Calculated properties

Crystal, Space group, Theory, Remark, Result, measured
LiIn5O8, F-43m, DFT-r2SCAN, -, average Li Bader charge 0.91 e; average In Bader charge 1.92 e; average O Bader charge -1.31 e, -
Y4PtZn2Al, R-3m, DFT-r2SCAN, -, average Y Bader charge 1.53 e; average Pt Bader charge -2.46 e; average Zn Bader charge -1.15 e; average Al Bader charge -1.37 e, -
ScMg2Al, Cmcm, DFT-r2SCAN, -, lightness (L*) 82; CIELAB a* 0.00; CIE 1976 b* coordinate 6; colour coordinate C* (CIELAB) 6, -
Ni6AuZn5, P2/m, DFT-r2SCAN, -, Ni 3d partial density of states at the Fermi level per eV per Ni atom 0.40; Au 5d partial density of states at the Fermi level per eV per Au atom 0.15; Zn 3d partial density of states at the Fermi level per eV per Zn atom 0.010, -
Nb3RhC, Cmcm, DFT-r2SCAN, "metallic, and in good metals electrons carry most of the heat", ratio of bulk modulus to shear modulus 2.78; P-wave velocity V_P 6.24 km s⁻¹; shear wave velocity 3.08 km s⁻¹; mean sound velocity v_m 3.45 km s⁻¹; θ_D 418 K; minimum lattice thermal conductivity 1.1 W/m-K, -
Rb2PdI2Br4, I4/mmm, DFT-HSE06, -, "calculated direct band gap 1.32 eV; calculated band gap with SOC 0.82 eV; calculated direct gap E_g,dir with spin-orbit coupling included 1.26 eV", -
LaMgGa3, I-4m2, DFT-r2SCAN, -, single-crystal elastic constant C11 117 GPa; single-crystal elastic constant C12 40.8 GPa; single-crystal elastic constant C13 45.2 GPa; single-crystal elastic constant C33 103 GPa; single-crystal elastic constant C44 37.1 GPa; single-crystal elastic constant C66 49.8 GPa, -
Cs2Co(SO4)2·6H2O Tutton's salt, -, r²SCAN+U, -, volume magnetization μ_0M 0.096 T, -
NaInO2, R-3m, GW (G₀W₀@r²SCAN), -, "calculated direct band gap 4.31 eV; QP weight at the VBM 0.76; quasiparticle residue at the bottom of the conduction band 0.84; calculated band gap with SOC 4.23 eV; calculated direct gap E_g,dir with spin-orbit coupling included 4.31 eV", "band gap 3.9 eV (rhombohedral delafossite, powder, diffuse reflectance spectroscopy), optical gap 3.85 eV (from a Tauc plot, at an unstated temperature, by diffuse reflectance, on a powder)"
TaAu5, P4/mmm, DFT-r2SCAN, -, imaginary dielectric function ε_2 (interband only) at 0.5 eV 71; imaginary dielectric function ε_2 (interband only) at 0.75 eV 63; imaginary dielectric function ε_2 (interband only) at 1 eV 45; imaginary dielectric function ε_2 (interband only) at 1.25 eV 31; imaginary dielectric function ε_2 (interband only) at 1.5 eV 24; imaginary dielectric function ε_2 (interband only) at 2 eV 11, -
Cd(C4H3N2Cl)2(SCN)2, P-1, r²SCAN+rVV10, -, minimum C–H interatomic distance 1.08 Å; minimum C–N interatomic distance 1.17 Å; minimum C–S interatomic distance 1.63 Å; minimum C–Cl interatomic distance 1.73 Å; minimum Cd–N interatomic distance 2.27 Å, -
Ti2Mn3Al, P6_3/mmc, DFT-r2SCAN, -, logarithmic volume derivative of the magnetic moment 2.15; bulk modulus of elasticity 75.8 GPa, -
La2Pd5Cu2In, P4/mbm, DFT-r2SCAN, -, enthalpy of formation -0.67 eV per atom, -
LaYSb, P4/nmm, r²SCAN+rVV10, -, unscreened Drude ħω_p 2.57 eV; smallest principal value of unscreened ħω_p 1.50 eV; position of the lowest plasmon resonance 13.41 eV; solar absorptance of an opaque sample 57 %; daylight transmittance of a 10 nm film 40 %; spectral width of the indefinite-permittivity range 0.00 eV, -
BaAlNpO6, P312, DFT-HSE06, -, calculated electronic band gap 2.88 eV, -
Y2Fe2Rh2IrB4, Fmmm, DFT-r2SCAN, -, Y 4d partial density of states at the Fermi level per eV per Y atom 0.55; Fe 3d partial density of states at the Fermi level per eV per Fe atom 0.46; Rh 4d partial density of states at the Fermi level per eV per Rh atom 0.22; Ir 5d partial density of states at the Fermi level per eV per Ir atom 0.37; B 2p partial density of states at the Fermi level per eV per B atom 0.18, -